Compound & Symmetry & Case & Theory & Result & measured \\
\hline
Al1 As2 B1 & P-4m2 & - & PBEsol & stiffness matrix element C33 188.3 GPa; stiffness matrix element C44 72.61 GPa; VRH Poisson's ratio 0.235; calculated Vickers hardness (empirical relation) 9.293 GPa; speed of sound (longitudinal, polycrystalline) 6.417 km/s; transverse sound velocity vt of the polycrystalline aggregate 3.775 km/s & - \\
C4 Nb1 Ta2 Ti1 & I-4m2 & - & PBEsol & stiffness matrix element C33 708.7 GPa; stiffness matrix element C44 189.8 GPa; VRH Poisson's ratio 0.213; speed of sound (longitudinal, polycrystalline) 7.654 km/s; transverse sound velocity vt of the polycrystalline aggregate 4.620 km/s; Debye characteristic temperature from elastic data 689.7 K & - \\
ScAl2N3 & P3m1 & +2% uniaxial strain along [0001] & PBEsol & stiffness matrix element C33 362.3 GPa; stiffness matrix element C44 22.23 GPa; total energy per atom referenced to zero strain 4.697 meV per atom; uniaxial stress (+ tensile, − compressive) 6.595 GPa; VRH Poisson's ratio 0.347 & - \\
In2NP & R3m & - & PBEsol & stiffness matrix element C33 171.2 GPa; stiffness matrix element C44 27.71 GPa; VRH Poisson's ratio 0.339; calculated Vickers hardness (empirical relation) 4.706 GPa; speed of sound (longitudinal, polycrystalline) 4.754 km/s; transverse sound velocity vt of the polycrystalline aggregate 2.347 km/s & - \\
C2 Hf1 V1 W1 & R3m & - & r2SCAN & stiffness matrix element C33 490.8 GPa; stiffness matrix element C44 145.7 GPa; intraband plasma frequency ωp (isotropic average) 4.256 eV; in-plane Drude plasma frequency 4.231 eV; ħω_p,c 4.304 eV; orientationally averaged ρλ figure of merit 15.66 10⁻¹⁶ Ω m² & - \\
Ga1 N2 Sc1 & P-4m2 & - & PBEsol & stiffness matrix element C33 214.9 GPa; stiffness matrix element C44 59.94 GPa; VRH Poisson's ratio 0.356; speed of sound (longitudinal, polycrystalline) 7.045 km/s; transverse sound velocity vt of the polycrystalline aggregate 3.330 km/s; Debye characteristic temperature from elastic data 477.1 K & - \\
Al1 B1 P2 & P3m1 & - & PBEsol & stiffness matrix element C33 303.3 GPa; stiffness matrix element C44 54.47 GPa; VRH Poisson's ratio 0.229; calculated Vickers hardness (empirical relation) 10.80 GPa; speed of sound (longitudinal, polycrystalline) 8.807 km/s; transverse sound velocity vt of the polycrystalline aggregate 5.221 km/s & - \\
Br4 Cu1 K2 & P4/mmm & - & PBEsol & stiffness matrix element C33 21.73 GPa; stiffness matrix element C44 6.43 GPa; speed of sound (longitudinal, polycrystalline) 2.450 km/s; transverse sound velocity vt of the polycrystalline aggregate 1.418 km/s; Debye characteristic temperature from elastic data 146.5 K & - \\
In2AlP3 & I-4m2 & - & PBEsol & stiffness matrix element C33 102.0 GPa; stiffness matrix element C44 47.29 GPa; VRH Poisson's ratio 0.289; calculated Vickers hardness (empirical relation) 5.429 GPa; speed of sound (longitudinal, polycrystalline) 5.435 km/s; transverse sound velocity vt of the polycrystalline aggregate 2.962 km/s & - \\
Ca1 Mg2 N2 & P-3m1 & (0001) biaxial strain, ε = -1.6% & PBEsol & stiffness matrix element C33 177.1 GPa; stiffness matrix element C44 94.67 GPa; total energy per atom referenced to zero strain 5.500 meV per atom; ⟨σ∥⟩ (tension positive) -4.285 GPa; VRH Poisson's ratio 0.222; speed of sound (longitudinal, polycrystalline) 8.586 km/s & - \\
wurtzite ZnO & P63mc & +3.6% biaxial strain in the (0001) plane & PBEsol & stiffness matrix element C33 145.2 GPa; stiffness matrix element C44 41.99 GPa; total energy per atom referenced to zero strain 17.86 meV per atom; ⟨σ∥⟩ (tension positive) 7.040 GPa; VRH Poisson's ratio 0.352; speed of sound (longitudinal, polycrystalline) 5.636 km/s & unstrained ZnO (P63mc): C33 211 GPa, Poisson's ratio 0.34; unstrained ZnO (wurtzite, P63mc): C44 42 GPa; unstrained ZnO (zincite, P63mc): longitudinal speed of sound 6.4 km/s \\
Ge1 Si3 W2 & P4mm & - & PBEsol & stiffness matrix element C33 503.2 GPa; stiffness matrix element C44 197.3 GPa; intraband plasma frequency ωp (isotropic average) 2.772 eV; in-plane Drude plasma frequency 2.608 eV; ħω_p,c 3.072 eV; orientationally averaged ρλ figure of merit 44.99 10⁻¹⁶ Ω m² & - \\
wurtzite GaN & P63mc & -1% biaxial strain in the (0001) plane & PBEsol & stiffness matrix element C33 404.7 GPa; stiffness matrix element C44 89.36 GPa; total energy per atom referenced to zero strain 3.710 meV per atom; VRH Poisson's ratio 0.275; speed of sound (longitudinal, polycrystalline) 7.467 km/s; transverse sound velocity vt of the polycrystalline aggregate 4.162 km/s & unstrained GaN (P63mc): C44 105 GPa (single crystal, 300 K), Poisson's ratio 0.183 (298 K), transverse speed of sound 4.44 km/s (from the single-crystal elastic constants); unstrained GaN (wurtzite, P63mc): C33 390 GPa (298 K), longitudinal speed of sound 8 km/s \\
wurtzite CdS & - & - & PBEsol & stiffness matrix element C33 95.74 GPa; stiffness matrix element C44 15.00 GPa; VRH Poisson's ratio 0.372; speed of sound (longitudinal, polycrystalline) 4.187 km/s; transverse sound velocity vt of the polycrystalline aggregate 1.893 km/s; Debye characteristic temperature from elastic data 217.8 K & C33 93.8 GPa (hexagonal, class 6mm), C44 15.04 GPa (wurtzite), Poisson's ratio 0.364 (isotropic average of measured elastic constants), longitudinal speed of sound 4.5 km/s (300 K), transverse speed of sound 1.84 km/s (wurtzite), Debye temperature 219 K \\
B8 Hf3 Nb1 & P6/mmm & - & PBEsol & stiffness matrix element C33 452.5 GPa; stiffness matrix element C44 269.7 GPa; maximum zone-centre phonon frequency ω_max of the modelled cell 815.0 cm-1; energy relative to the composition-weighted average of HfB2 and NbB2 in their P6/mmm forms -0.260 meV per atom; VRH Poisson's ratio 0.158; speed of sound (longitudinal, polycrystalline) 7.602 km/s & - \\
zircon-type LuPO4 & I4_1/amd & P = 12 GPa & PBEsol & stiffness matrix element C33 446.4 GPa; stiffness matrix element C44 90.26 GPa; VRH Poisson's ratio 0.343; speed of sound (longitudinal, polycrystalline) 6.780 km/s; transverse sound velocity vt of the polycrystalline aggregate 3.314 km/s; Debye characteristic temperature from elastic data 502.4 K & LuPO4 (I41/amd) at ambient pressure: C33 382 GPa (Brillouin scattering), C44 84.6 GPa (Brillouin scattering), Poisson's ratio 0.31 (Hill average of elastic constants measured by Brillouin scattering), longitudinal speed of sound 6.396 km/s (single crystal, Hill average of earlier measured single-crystal elastic constants), transverse speed of sound 3.351 km/s (single crystal, Hill average of earlier measured single-crystal elastic constants), Debye temperature 495.1 K (single crystal, from elastic constants) \\
AlB2-type NbB2 & P6/mmm & - & PBEsol & stiffness matrix element C33 450.2 GPa; stiffness matrix element C44 232.8 GPa; maximum zone-centre phonon frequency ω_max of the modelled cell 795.0 cm-1; VRH Poisson's ratio 0.217; speed of sound (longitudinal, polycrystalline) 9.164 km/s; transverse sound velocity vt of the polycrystalline aggregate 5.511 km/s & - \\
Ga1 H1 Si1 Sr1 & P3m1 & - & PBEsol & stiffness matrix element C33 66.36 GPa; stiffness matrix element C44 44.63 GPa; VRH Poisson's ratio 0.180; speed of sound (longitudinal, polycrystalline) 5.211 km/s; transverse sound velocity vt of the polycrystalline aggregate 3.256 km/s; Debye characteristic temperature from elastic data 407.3 K & - \\
2H-SnS2 & P-3m1 & - & PBE+D3(BJ) & stiffness matrix element C33 31.01 GPa; stiffness matrix element C44 11.57 GPa; VRH Poisson's ratio 0.236 & C33 39 GPa (2H (also labelled 1T), trigonal berndtite, single crystal, 295 K, rho*v_L^2 from time-domain Brillouin scattering velocity) \\
wurtzite ZnSe & P6_3mc & - & PBEsol & stiffness matrix element C33 124.4 GPa; stiffness matrix element C44 23.31 GPa; VRH Poisson's ratio 0.313; speed of sound (longitudinal, polycrystalline) 4.373 km/s; transverse sound velocity vt of the polycrystalline aggregate 2.283 km/s; Debye characteristic temperature from elastic data 270.0 K & ZnSe (F-43m): longitudinal speed of sound 4.58 km/s, transverse speed of sound 2.46 km/s, Debye temperature 273 K; ZnSe (sphalerite, F-43m): Poisson's ratio 0.28 (CVD material) \\
tetragonal TiH2 & - & - & PBEsol & stiffness matrix element C33 166.9 GPa; stiffness matrix element C44 17.85 GPa; VRH Poisson's ratio 0.429; speed of sound (longitudinal, polycrystalline) 6.759 km/s; transverse sound velocity vt of the polycrystalline aggregate 2.387 km/s; Debye characteristic temperature from elastic data 423.0 K & - \\
Hf1 N4 Nb1 Zr2 & I-4m2 & - & PBEsol & stiffness matrix element C33 634.5 GPa; stiffness matrix element C44 116.5 GPa; VRH Poisson's ratio 0.263; speed of sound (longitudinal, polycrystalline) 7.355 km/s; transverse sound velocity vt of the polycrystalline aggregate 4.173 km/s; Debye characteristic temperature from elastic data 614.5 K & - \\
Hg1 K2 O2 & I4/mmm & - & PBEsol & stiffness matrix element C33 103.0 GPa; stiffness matrix element C44 10.84 GPa; VRH Poisson's ratio 0.292; speed of sound (longitudinal, polycrystalline) 3.307 km/s; transverse sound velocity vt of the polycrystalline aggregate 1.791 km/s; Debye characteristic temperature from elastic data 216.2 K & - \\
rutile HfO2 & P42/mnm & - & PBEsol & stiffness matrix element C33 491.2 GPa; stiffness matrix element C44 105.1 GPa; maximum zone-centre phonon frequency ω_max of the modelled cell 798.9 cm-1; VRH Poisson's ratio 0.300 & HfO2 (phase not stated): Poisson's ratio 0.25 (bulk value) \\
Ti2AlB & P63/mmc & - & PBEsol & stiffness matrix element C33 225.9 GPa; stiffness matrix element C44 83.82 GPa; VRH Poisson's ratio 0.234; speed of sound (longitudinal, polycrystalline) 7.591 km/s; transverse sound velocity vt of the polycrystalline aggregate 4.472 km/s; Debye characteristic temperature from elastic data 602.1 K & - \\
AlB2-type HfB2 & P6/mmm & - & PBEsol & stiffness matrix element C33 478.6 GPa; stiffness matrix element C44 278.6 GPa; VRH Poisson's ratio 0.136; speed of sound (longitudinal, polycrystalline) 7.305 km/s; transverse sound velocity vt of the polycrystalline aggregate 4.744 km/s; Debye characteristic temperature from elastic data 725.5 K & Poisson's ratio 0.12 (AlB2 type), Debye temperature 499 K (calorimetric, low-temperature heat capacity) \\
CsRbO6Br2 & R3m & - & PBEsol & stiffness matrix element C33 22.52 GPa; stiffness matrix element C44 10.99 GPa; maximum zone-centre phonon frequency ω_max of the modelled cell 786.5 cm-1; energy relative to the composition-weighted average of RbO3Br and CsO3Br in their R3m forms 3.259 meV per atom; VRH Poisson's ratio 0.248; speed of sound (longitudinal, polycrystalline) 2.796 km/s & - \\
defect chalcopyrite ZnGa2Se4 & - & - & PBEsol & stiffness matrix element C33 67.11 GPa; stiffness matrix element C44 36.36 GPa; VRH Poisson's ratio 0.245; speed of sound (longitudinal, polycrystalline) 3.853 km/s; transverse sound velocity vt of the polycrystalline aggregate 2.238 km/s; Debye characteristic temperature from elastic data 258.0 K & - \\
Cd1 F6 Sn1 & R-3 & - & PBEsol & stiffness matrix element C33 47.53 GPa; stiffness matrix element C44 28.12 GPa; VRH Poisson's ratio 0.124; speed of sound (longitudinal, polycrystalline) 2.705 km/s; transverse sound velocity vt of the polycrystalline aggregate 1.773 km/s; Debye characteristic temperature from elastic data 232.6 K & - \\
ScInN2 & P3m1 & - & PBEsol & stiffness matrix element C33 157.2 GPa; stiffness matrix element C44 48.92 GPa; VRH Poisson's ratio 0.348; speed of sound (longitudinal, polycrystalline) 6.175 km/s; transverse sound velocity vt of the polycrystalline aggregate 2.979 km/s; Debye characteristic temperature from elastic data 407.1 K & - \\
AlB2-type TiB2 & P6/mmm & - & PBEsol & stiffness matrix element C33 475.4 GPa; stiffness matrix element C44 275.7 GPa; VRH Poisson's ratio 0.120; speed of sound (longitudinal, polycrystalline) 11.68 km/s; transverse sound velocity vt of the polycrystalline aggregate 7.670 km/s; Debye characteristic temperature from elastic data 1232 K & C33 440 GPa (single crystal), C44 250 GPa (single crystal), Poisson's ratio 0.1144 (ceramic, hot pressed, 98.9% TiB2, 1% void fraction), longitudinal speed of sound 11000 m/s (ceramic, hot-pressed armor-grade), transverse speed of sound 7.31 km/s (typical polycrystalline ceramic, density 4.48 g/cm3), Debye temperature 807 K (calorimetric, low temperature, acoustic modes only convention, low-temperature heat capacity) \\
Bi1 Na1 S2 & R-3m & - & PBEsol & stiffness matrix element C33 59.61 GPa; stiffness matrix element C44 25.27 GPa; VRH Poisson's ratio 0.250; speed of sound (longitudinal, polycrystalline) 3.877 km/s; transverse sound velocity vt of the polycrystalline aggregate 2.238 km/s; Debye characteristic temperature from elastic data 258.4 K & - \\